DFT results

Q: What does G0W0@HSE06 give for NaCuMnGeO4 (space group I-4) (start: HSE06)?
A: The G0W0 quasiparticle band gap with an HSE06 starting point is 2.21 eV, the minimum direct quasiparticle gap within a single spin channel (G_0W_0, HSE06 starting point) is 2.29 eV, the exchange splitting of the conduction band minimum from G0W0 on top of HSE06 is 0.00 eV and the splitting between majority- and minority-spin valence band edges in HSE06-based G0W0 is 0.00 eV.

Task: estimate the G0W0@HSE06 result for Cu2MnSiO4 (space group I-42m) (start: HSE06).
Answer: G0W0 quasiparticle band gap with an HSE06 starting point 1.51 eV, minimum direct quasiparticle gap within a single spin channel (G_0W_0, HSE06 starting point) 1.62 eV, exchange splitting of the conduction band minimum from G0W0 on top of HSE06 0.20 eV and splitting between majority- and minority-spin valence band edges in HSE06-based G0W0 0.07 eV

Q: What does G0W0@HSE06 give for monoclinic Cd3 Cu1 O4 (space group C2/m, No. 12) (start: HSE06)?
A: The G0W0 quasiparticle band gap with an HSE06 starting point is 1.83 eV, the minimum direct quasiparticle gap within a single spin channel (G_0W_0, HSE06 starting point) is 1.83 eV, the exchange splitting of the conduction band minimum from G0W0 on top of HSE06 is 0.00 eV and the splitting between majority- and minority-spin valence band edges in HSE06-based G0W0 is 0.00 eV.

Q: What does G0W0@HSE06 give for ilmenite-type NiMnO3 (start: HSE06)?
A: The G0W0 quasiparticle band gap with an HSE06 starting point is 3.48 eV, the minimum direct quasiparticle gap within a single spin channel (G_0W_0, HSE06 starting point) is 3.57 eV, the exchange splitting of the conduction band minimum from G0W0 on top of HSE06 is 0.25 eV and the splitting between majority- and minority-spin valence band edges in HSE06-based G0W0 is 0.09 eV.
In the lab, NiMnO3 (rhombohedral, R-3) shows a band gap of 2.2 eV (nanostructure, UV-visible absorption).